First-principles data

formula	symmetry	case	method	result	observed
scheelite-type NaO4I	I41/a	-	LAK	atomic volume 13.8 Å³ per atom	volume = 14.18 Å³/atom (diffraction)
InAlP2	P-4m2	+1.6% uniaxial strain along [110]	GFN1-xTB (tight binding)	strain energy 1.070 meV atom⁻¹; σ_uniaxial (tensile > 0) 0.925 GPa	-